crystal & space group & case & measured & functional & remark & result \\
\hline
SnGeSi6 & Cm & - & - & HSE06 & - & mean distance from Sn to its 4 nearest neighbours 2.551 Å; mean distance from Ge to its 4 nearest neighbours 2.444 Å \\
Ba2SrO3 & Immm & - & - & PBEsol & - & formation energy -2.65 eV per atom \\
YNiGa2 & R-3m & - & - & PET-OMat-S (machine-learned potential) & - & lowest optical phonon at the zone centre (negative if imaginary) 107.9 cm⁻¹ \\
Cd3ZnSeTe3 & R3m & -2.25% (10-10) biaxial strain & - & r2SCAN & - & energy relative to the unstrained cell 7.267 meV/atom; mean in-plane stress, positive in tension -1.631 GPa \\
TiNb2CN2 & P-3m1 & - & - & AM05 & - & formation energy -1.34 eV per atom \\
In2AlNP2 & I-4m2 & - & - & HSE06 & - & formation energy -0.23 eV per atom \\
NaSbSe2 & R3m & - & NaSbSe2 (β, NaCl type, high-temperature modification, Fm-3m): density 4.73 g/cm³ (X-ray density) & r2SCAN & - & density 4.792 g/cm³; mean distance to the nearest neighbour 2.926 Å; lattice constant a 4.084 Å; lattice constant c 21.79 Å; mean distance from the Sb site to its 6 nearest neighbours 2.889 Å \\
L12 HfPt3 & Pm-3m & -0.75% (001) biaxial strain & unstrained HfPt3 (P63/mmc): volume 15.83 Å³/atom (diffraction) & SevenNet-0 (machine-learned potential) & - & volume 16.3 Å³ per atom \\
Ca2Sn2SiP & P4mm & same cell size and shape as Ca2Sn2AsP & - & r2SCAN & - & density of states within about 0.2 eV of the Fermi level 0.349 states/eV per atom; Drude plasma energy (mean over directions) 3.541 eV; Drude plasma energy (in the basal plane) 4.019 eV; Drude plasma energy (along c) 2.303 eV; resistivity times mean free path, ρλ (mean over directions) 25.38 10⁻¹⁶ Ω m²; resistivity times mean free path, ρλ (in the basal plane) 19.91 10⁻¹⁶ Ω m² \\
BaTiAs2 & P6_3/mmc & +2.4% (0001) biaxial strain & - & LDA (VWN) & - & density of states within about 0.2 eV of the Fermi level 0.344 states/eV per atom \\
Ti3Pt2Si & P4/mmm & - & - & optB88-vdW & - & density of states within about 0.2 eV of the Fermi level 0.937 states/eV per atom; shear modulus (Hill average) 66.38 GPa; Young's modulus (Hill average) 176.8 GPa; elastic constant C11 282.6 GPa; elastic constant C12 103.2 GPa; elastic constant C13 128.0 GPa \\
SnSi4C5 & P3m1 & - & - & r2SCAN & without LO-TO splitting & highest zone-center phonon 937 cm⁻¹ \\
WGeSi & I4mm & - & - & HSE06 & - & bulk modulus 219 GPa \\
Sr3Al2As3P & C2 & -1.2% [100] uniaxial strain & - & r2SCAN & - & energy relative to the unstrained cell 0.981 meV/atom; uniaxial stress, positive in tension -0.988 GPa \\
Sr3CaS3O & Amm2 & - & - & MS-PBEl & - & hole mass (harmonic mean over directions) 0.931 m_e; energy of mixing from Sr3CaO4 and Sr3CaS4 in the Cmmm structure 106.2 meV/atom \\
LaBiO2Se & P2_1/m & -1.5% [001] uniaxial strain & - & HSE06 & - & calculated band gap 3.17 eV \\
IrAg3 & Pm-3m & - & - & MS2 & doubtful & density of states within about 0.2 eV of the Fermi level 0.762 states/eV per atom; mean Fermi velocity 4.344 10⁵ m/s \\
V3W5 & Im-3m & +0.75% (110) biaxial strain & - & PBEsol & without LO-TO splitting & highest zone-center phonon 302 cm⁻¹ \\
Ti2CSi & P6_3/mmc & +0.5% (0001) biaxial strain & - & HISS & - & lowest optical phonon at the zone centre (negative if imaginary) 127.2 cm⁻¹ \\
CoGe2 (cobalt digermanide) & Cmce & - & - & HSE06 & - & volume 13.9 Å³ per atom \\
Ge2Si & I4_1/amd & under biaxial strain of +2% in the (110) plane, other dimensions fixed & - & HSE06 & - & calculated band gap 0.93 eV \\
ZrPd2 & Fddd & - & - & BEEF-vdW & - & formation energy -0.73 eV per atom \\
SbPO4 (antimony phosphate) & Cmcm & - & - & r2SCAN+rVV10 & - & volume 13.5 Å³ per atom \\
BaZrF6 (barium hexafluorozirconate) & Cmme & - & - & r2SCAN & - & static dielectric constant 10.5 \\